compound & symmetry & functional & V/N [Å3/atom] & experimental value \\
\hline
SnIr2Te6 & C2/m & r2SCAN+rVV10 & 27.3 & - \\
SrAu$_2$In$_4$ & Cmmm & r²SCAN & 25.0 & - \\
Ti$_5$TaRu$_4$ & P4/mmm & r²SCAN & 15.0 & - \\
SrIrCuZn & R3m & r²SCAN & 21.2 & - \\
CeCoC$_2$ & Cc & r²SCAN & 12.8 & - \\
Sc$_6$Co$_5$Pd & Cmmm & r²SCAN & 16.0 & - \\
Y$_2$Pd$_4$Au$_3$ & C2/m & r²SCAN & 18.5 & - \\
C$_9$H$_{10}$ClNO & P-1 & r2SCAN+rVV10 & 9.4 & volume = 10.22 Å³/atom (293 K, diffraction) \\
La$_3$Ag$_4$Zn$_4$ & Immm & r²SCAN & 22.6 & - \\
LaAgAl$_2$Si & Imm2 & r²SCAN & 20.2 & - \\
ordered Ba$_{0.25}$Ca$_{0.75}$S & P6$_3$/mmc & r2SCAN+rVV10 & 24.9 & - \\
PaSi$_2$ & P6/mmm & r²SCAN & 18.4 & - \\
La$_5$Si$_3$ & I4/mcm & r²SCAN & 28.4 & volume = 28.05 Å³/atom (diffraction) \\
Bi$_{12}$O$_{16}$F$_5$ & P-1 & r²SCAN & 15.9 & - \\
Ag3AmF8 & C2/m & r²SCAN & 14.6 & - \\
Sc$_4$Ni$_2$PtZn & R-3m & r²SCAN & 16.8 & - \\
NpSbTe$_4$ & C2/m & r2SCAN+rVV10 & 34.9 & - \\
GdB$_{12}$H$_{12}$ & Cc & r²SCAN & 9.2 & - \\
Mn$_3$RuPt$_{12}$ & P4/mmm & r²SCAN & 15.0 & - \\
LaGaSe$_2$ & C2 & r2SCAN+rVV10 & 24.6 & - \\
La$_4$PN$_2$Te$_2$ & C2/m & r2SCAN+rVV10 & 26.9 & - \\
CuTcCl$_6$ & C2/m & r2SCAN+U+rVV10 & 22.7 & - \\
GdCu & Pm-3m & r²SCAN & 21.2 & volume = 21.47 Å³/atom (diffraction) \\
ordered ScAuSn$_{0.5}$Si$_{0.5}$ & Pm & r²SCAN & 21.0 & - \\
CaCo2(PO4)2 & C2/c & r2SCAN+U & 12.1 & - \\
Ta5NbMo6 & Immm & r²SCAN & 16.6 & - \\
Sc$_2$AuGa$_3$ & P3m1 & r²SCAN & 18.3 & - \\
La$_8$Ag$_2$Au & C2/m & r²SCAN & 31.9 & - \\
MoCrAs$_2$ & Pmc2$_1$ & r²SCAN & 16.3 & - \\
Sr$_2$Au$_4$Zn$_3$In & P-4m2 & r²SCAN & 22.2 & - \\
C$_{13}$H$_8$BrN$_3$O & P-1 & r2SCAN+rVV10 & 10.7 & - \\
orthorhombic NdCo₂Al₈ & Pbam, no. 55 & r²SCAN & 16.0 & - \\